DFT results

formula	space group	lab value	theory	volume [Å3/atom]
ThGeTe4	P4mm	-	r²SCAN+D4	31
NdBi2O4I	P4/mmm	volume 18.84 Å³/atom (diffraction)	r²SCAN	19
MnPd2H	I-4m2	-	r²SCAN	12
YRh3Zn2	P6/mmm	-	r²SCAN	17
NaZn2InTe4	I-42m	-	r²SCAN+rVV10	32
CsRb3Ta4O12	R3m	-	r²SCAN	14
Hg4ScF5	Cmmm	-	rev-vdW-DF2	19
MgF2 (magnesium fluoride)	I4/m	MgF2 (P42/mnm): volume 10.88 Å³/atom (diffraction)	r²SCAN+rVV10	13
Cs2MgBr4	Pnma	-	r²SCAN	40
SrBi2O6	P-31m	volume 15.77 Å³/atom (diffraction)	r²SCAN	16
ThMn2SiAs4	I-42m	-	r²SCAN	22
Rb3Ta3O6(BO3)2	P-62m	-	r²SCAN	13
In3ICl2	P2_1/m	-	r²SCAN+rVV10	31
Tl5Te2Br	I4/mcm	-	r²SCAN	34
Cd(OH)Br (cadmium hydroxybromide)	R3m	-	r²SCAN+rVV10	16
AgBiGe3Te5	R3m	-	r²SCAN+rVV10	28